- MgCo3Ni3Sn6 (Cmm2), -0.8% biaxial strain in the (001) plane: DFT-PBE magnetization M 0.09 μB per atom
- rock-salt HfC (Fm-3m), +1% biaxial strain in the (001) plane, other dimensions held: DFT-PBEsol calculated E$_g$ 0.00 eV
- BiSbSeTe$_2$ (C2/m), 67% unlike-species pairs, C2/m ordering: DFT (LDA) ΔE$_f$ -0.25 eV per atom
- BiSb$_3$Se$_4$Te$_2$ (Pm), biaxial ε$_∥$ = -1.5%, (001) plane: PBE+D3 volume 29.8 Å³/atom
- SnGeSSe (Pm), +1.5% biaxial strain in the (001) plane: HSE06@PBE calculated E$_g$ 1.33 eV
- InGaN$_2$ (P3m1), -4.5% strain applied along the [1$\bar{1}$00] axis: DFT-PBEsol (remark: doubtful: the gap is so narrow that the bands may be crossed or inverted) calculated E$_g$ 0.07 eV [lab value: In0.5Ga0.5N (alloy, wurtzite, P63mc): band gap 1.75 eV (film, 295 K, optical absorption)]
- Fe3Ge2 (P-6m2): DFT (LDA) transverse wave speed c$_T$ in a polycrystalline solid 3.154 km/s, elastic Debye temperature θ$_D$ 449.9 K
- Li$_2$Co$_2$Ta$_2$O$_9$ (P$\bar{3}$c1): PBE+U magnetization M 0.00 μB per atom
- ZrMo$_3$Te$_8$ (Pm): optB88-vdW average DOS within approximately ±0.4 eV of the Fermi level 0.535 states/eV per atom
- tetragonal Sr2HfNbO6 (P4/mmm): MACE-MPA-0 (machine-learned potential) Voigt–Reuss–Hill shear modulus 82.76 GPa, Hill Young's modulus E$_H$ 212.2 GPa, Poisson's ratio ν$_H$ in the Hill approximation 0.282, polycrystalline longitudinal elastic wave velocity v$_l$ 6.490 km/s, transverse wave speed c$_T$ in a polycrystalline solid 3.577 km/s, elastic Debye temperature θ$_D$ 493.3 K
- KTlCr$_2$F$_6$ (Fm$\bar{3}$m), biaxial ε$_∥$ = +3%, (001) plane: AM05 volume 15.0 Å³/atom
- TaReSe4 (P-6m2): r²SCAN+rVV10 average DOS within approximately ±0.2 eV of the Fermi level 0.720 states/eV per atom